First-principles data

- BaPd2O4 (I41/a): r2SCAN formation energy -1.28 eV/atom
- hexagonal ZnMg₈N₆ (No. 193): HSE06 calculated band gap 2.18 eV
- orthorhombic CoDy₃O₆ (No. 36): HSE06, on the structure from r²SCAN, of the electrons alone, at long wavelengths birefringence 0.116, refractive index 2.037
- KSbO3-type Ru₃Bi₃O₁₁ (110) surface: r2SCAN surface energy 1.05 J/m2
- hexagonal Sc₂GeN (20-21) surface (No. 194): PBEsol surface energy 1.50 J/m2
- cubic Al₇InLa₈O₂₄ (No. 221): HSE06 net magnetic moment 0.00 μB/atom
- tetragonal AgLaSb₂ (No. 129): r²SCAN+rVV10 bulk modulus 69 GPa; vs measured: bulk modulus = 74 GPa (powder, synchrotron XRD in a diamond anvil cell)
- MAX-phase niobium gallium carbide: r²SCAN+rVV10 formation energy -0.62 eV/atom